Simulation summary

Crystal	Space group	Case	observed	Functional	Remark	Result
YTaO4	P-4m2	at 9 GPa	YTaO4 (P2/c) at ambient pressure: volume 12.21 Å³/atom (diffraction)	r2SCAN+SOC	-	volume per atom 11 A^3/atom
Mn3SnN	R-3m, no. 166	+2.4% biaxial strain parallel to (0001), zero out-of-plane strain	unstrained Mn3SnN (perovskite, Pm-3m): saturation moment per atom 0.396 μB (ferromagnetic, per Mn atom)	optB88-vdW	-	magnetization M 0.0 μB/atom
CaSrSn2O6	P4/mmm	at 12 GPa	-	PET-OMAD-S (machine-learned potential)	-	min. optical phonon freq. at Γ (imag. as negative) -226.4 1/cm
Ge2TeSe	Pmc21	+2.4% biaxial strain in the (001) plane	-	GW (G0W0 from PBE)	-	theoretical bandgap 0.9 eV
TaReS2Se2	-	sheet	-	PBEsol	-	theoretical bandgap 1.3 eV
InGa5Te5Se	-	sheet	-	r2SCAN	doubtful	IP 5.5 eV
Ge2SSe	-	sheet	-	PBEsol	-	EA 3.6 eV
Cs6Mn2O5	P4_2/mnm, no. 136	-	-	PBE+U	-	largest atomic spin magnetic moment 4.430 Bohr magnetons
SnSSe	P3m1, no. 156	-1.2% strain applied along the [1-100] axis	SnSSe (alloy, P-3m1): band gap 1.59 eV (nanostructure, diffuse reflectance)	PBE0@PBE	-	theoretical bandgap 1.8 eV
TaNbSi4	P2, no. 3	+1.12% shear, axes [001] and [100]	-	r2SCAN	-	DOS within ~0.4 eV of E_F 0.281 states/eV per atom; strain-induced change in total energy 0.860 meV per atom; shear stress 1.692 GPa
Ti3Si3N8	P-6, no. 174	-	-	PET-OMat-S (machine-learned potential)	-	volume per atom 12 A^3/atom
ZrNb4C2N3	R3m, no. 160	+0.8% isotropic strain within the (0001) plane	-	PBEsol	-	volume per atom 11 A^3/atom